{"formula": "Si₃C₂Sn", "sg": "P3m1", "case": "(0001) in-plane biaxial strain of +0.75%", "xc": "BEEF-vdW", "electronic density of states near the Fermi level (within about 0.4 eV) [states/eV per atom]": 0.107, "energy relative to the unstrained structure [meV per atom]": 1.422, "mean in-plane stress (negative in compression) [GPa]": 1.937}
{"formula": "Rh₇Au", "sg": "Fm3̄m", "xc": "GGA-PBEsol", "average volume per atom [Å^3/atom]": 13.9}
{"formula": "Cu₂HgIn₂S₅", "sg": "Cm", "xc": "GGA-PBEsol", "average volume per atom [Å^3/atom]": 21.7}
{"formula": "Ag3InGa2Se6", "sg": "C2/m", "case": "+1.5% uniaxial strain along [100]", "xc": "r²SCAN", "remark": "doubtful: the cells may differ in a second way, such as a distortion that only some of them made, so their differences needn't come from the stated change", "electronic density of states near the Fermi level (within about 0.4 eV) [states/eV per atom]": 0.179, "energy relative to the unstrained structure [meV per atom]": -1.586, "σ_uniaxial (tensile > 0) [GPa]": 0.096}
{"formula": "ZrPd₂Cu", "sg": "I4/mmm", "case": "(110) in-plane biaxial strain of -3%", "xc": "SevenNet-l3i5 (machine-learned potential)", "average volume per atom [Å^3/atom]": 15.6}
{"formula": "C22F14", "sg": "P21/c", "case": "-3% biaxial strain in the (010) plane", "xc": "HSE06+D3", "theoretical direct gap E_g,dir [eV]": 1.276, "energy relative to the unstrained structure [meV per atom]": 1.477, "mean in-plane stress (negative in compression) [GPa]": -0.712, "lab value": "C22F14 (P21/c): optical gap = 1.78 eV (film, spectroscopic ellipsometry)"}
{"formula": "RhCo₇", "sg": "Fm3̄m", "xc": "DFT-LDA", "electronic density of states near the Fermi level (within about 0.2 eV) [states/eV per atom]": 1.560, "DOS spin polarization near E_F [%]": -21.83, "largest atomic spin magnetic moment [μ_B]": 1.599}
{"formula": "SiC", "sg": "P3m1", "case": "(112̄0) in-plane biaxial strain of +2%", "xc": "revTPSS", "harmonic average of the effective mass of holes over crystal directions [m_0]": 0.594, "lab value": "unstrained SiC (6H, P63mc): hole mass = 1 m_e (single overall value)"}